First-principles data

Crystal & Space group & Functional & Result & experimental value \\
\hline
trigonal InAu3Sc2 & P-3m1 & DFT-r2SCAN & volume-specific absorption cross-section σ_abs/V of a small sphere in H₂O (400–700 nm) 20 μm²/μm³; volume-specific absorption cross-section σ_abs/V of a small sphere in H₂O (700–1350 nm) 5.3 μm²/μm³ & - \\
tetragonal AgHf & P4/nmm & DFT-r2SCAN & volume-specific absorption cross-section σ_abs/V of a small sphere in H₂O (400–700 nm) 11 μm²/μm³; volume-specific absorption cross-section σ_abs/V of a small sphere in H₂O (700–1350 nm) 3.9 μm²/μm³ & - \\
FeTe2O5 & Pna21 & r2SCAN+U & pressure derivative of the band gap -45.7 meV/GPa; calculated derivative of the band gap with respect to ln V 2.93 eV; calculated hydrostatic deformation potential of the lowest direct gap (dE/d ln V) 2.93 eV; logarithmic derivative of the magnetic moment with respect to volume 0.01; bulk modulus of elasticity 64.2 GPa & - \\
tetragonal GaZn2 & I4/mmm & DFT-r2SCAN & unscreened intraband plasma energy 9.36 eV; smallest eigenvalue of the unscreened plasma frequency tensor 5.97 eV; ħω of the lowest plasmon 12.90 eV; solar absorptivity of the opaque material 23 %; daylight transmittance of a 10 nm film 7 %; width of the hyperbolic region 0.43 eV & - \\
monoclinic NbSnF6 & C2/m & r2SCAN shifted to the HSE06 gap & n(589 nm) at 16° from the a axis 1.64; refractive index at 589 nm at 15° to the c axis 1.67; real part of the refractive index for E ∥ b at 589 nm 1.71 & - \\
triclinic Na4TeO5 & P-1 & DFT-r2SCAN & density-of-states mass of conduction electrons 0.47 mₑ; effective density of states in the conduction band at 300 K 8e+18 cm⁻³; gap to the next-higher conduction band 1.81 eV; effective hole mass 19 mₑ; effective hole mass for density of states calculations 17 mₑ; effective DOS Nv (T = 300 K) 1.7e+21 cm⁻³ & - \\
tetragonal ZrYAs & I4/mmm & DFT-r2SCAN & spontaneous magnetization 0.067 T; degree of spin polarisation at the Fermi energy -26 % & - \\
NaScVCl6 & P-31c & r2SCAN+U & Vzz(Cl) -6.84 ×10²¹ V/m²; quadrupole asymmetry parameter for chlorine 0.10; unsigned quadrupole coupling constant (QCC) of Cl 13.5 MHz; highest Cl NQR frequency 6.76 MHz & - \\
CsCl-type CaO & - & DFT-HSE06 & calculated lowest direct bandgap 4.82 eV; calculated band-gap energy (incl. SOC) 4.48 eV & CaO (Fm-3m): smallest direct gap = 7.08 eV (assigned to Γ though others put the least direct gap at X, at an unstated temperature), band gap = 6.9 eV (direct, from optical data) \\
triclinic Mn6O7F5 & P1 & r2SCAN+U & magnetization M 1.28 μ_B/atom & - \\
AgAuS4 & P2/c & DFT-r2SCAN & formation enthalpy -0.07 eV atom⁻¹ & - \\
tetragonal CuRu4Hf5 & P4/mmm & DFT-r2SCAN & formation enthalpy -0.71 eV atom⁻¹ & - \\